DFT results

Q: What does r2SCAN+rVV10 give for Mn$_{\mathrm{Cu}}$ in orthorhombic CuGeO$_3$ (1/6 substitution) (remark: not the ground state)?
A: The calculated width of the largest electronic gap close to E$_F$ is 0.933 eV and the calculated occupied-unoccupied gap is 0.000 eV.
In the lab, undoped CuGeO3 (Pmma) shows an optical gap of 3.5 eV (roughly, at an unstated temperature, from the absorption edge).